Calculations on a (100)-oriented La2NiS4 surface in I4/mmm (4.7 Å film) with PW91 yield a net spin moment of 0.1 μB/atom. With TPSS, we obtain for TaVTe8 in P422 a net spin moment of 0.1 μB/atom. With GGA-PBEsol, we obtain for a (111)-oriented β-cobalt surface (18.0 Å film) a net spin moment of 1.6 μB/atom. With GGA-PBEsol, we obtain for a (110)-oriented nickel surface (3.7 Å film) a net spin moment of 0.7 μB/atom. Calculations on NiFe in Pmma with GGA-PBEsol yield a net spin moment of 1.6 μB/atom. As measured, NiFe (alloy, Fm-3m) has a saturation moment per atom of 1.64 μB (magnetic induction). Calculations on a (11-20)-oriented KTiSe2 surface in R3m (3.7 Å film) with GGA-PBE yield a net spin moment of 0.2 μB/atom. Calculations on a (100) film of Pt2Ni3 (about 8 Å thick ({211} on the underlying cubic axes), with Mn for the outermost Pt) with GGA-PBE yield a net spin moment of 1.3 μB/atom. Calculations on a thin film exposing the (010) face of TiMo (about 12 Å thick ({110} on the underlying cubic axes), with Ni for the outermost Ti) with r²SCAN yield a net spin moment of 0.2 μB/atom.